HISS gives Sr2Pt6Si [C2/m] a density of states within about 0.2 eV of the Fermi level of 0.233 states/eV per atom. HSE gives Ba2Fe2OSe2Cl2 [I4/mmm] a magnetic moment of 0.89 μB/atom. SevenNet-0 (machine-learned potential) predicts that YMnCuAs2 [I-4m2] (remark: not the ground state) has a volume of 18.1 Å³/atom. GGA-PBEsol gives Ti3MoSe6 [R-3] (constrained to the Zr3MoSe6 lattice) a calculated band gap of 0.00 eV. BEEF-vdW predicts that FeCo2Zn [Fm-3m] has a magnetic moment of 1.25 μB/atom. GGA-PBEsol predicts that Ti3Ag3Ir2 [R-3m] has a formation energy of -0.08 eV/atom. AM05 predicts that RbClF6 [R-3m] (on the lattice of KClF6) has a calculated smallest direct gap of 3.454 eV. r²SCAN predicts that Fe2Pd6Au [Fmmm] (AFM, alternating (110) planes) has a density of states within about 0.4 eV of the Fermi level of 0.737 states/eV per atom and a largest spin moment on one atom of 3.440 μB. AM05 gives Rb3KCu2Sb2 [Pm] a hole mass (harmonic mean over directions) of 1.768 m_e. When unstrained CoSn2 (I4/mcm) is measured, the volume is 18.42 Å³/atom (diffraction). SevenNet-l3i5 (machine-learned potential) gives CoSn2 [I4/mcm] (+0.8% biaxial strain in the (100) plane) a volume of 18.7 Å³/atom. DFT-LDA gives HfZr2Se6 [P-31m] (P-31m order with 33% unlike pairs) (remark: doubtful: it includes the strain energy of another functional's geometry) an energy relative to the P-31m order with 67% unlike pairs of 0.292 meV/atom. vdW-DF2 gives TiTcPtAl [F-43m] a volume of 15.7 Å³/atom. SOGGA gives Zr4WN5 [R-3m] a density of states within about 0.2 eV of the Fermi level of 0.397 states/eV per atom. SevenNet-l3i5 (machine-learned potential) predicts that MoPtTi [Cmmm] (remark: doubtful: it relaxed to a cell whose proportions differ from the given one's by over 8%) has a lowest optical phonon at the zone centre (negative if imaginary) of 72.08 cm⁻¹. r²SCAN gives MnCo3Al2 [P-3m1] (+3% uniaxial strain along [0001]) a magnetic moment of 0.74 μB/atom. r2SCAN+rVV10+SOC gives C2Br3N [P21/c] (at 1.5 GPa) a volume of 22.6 Å³/atom.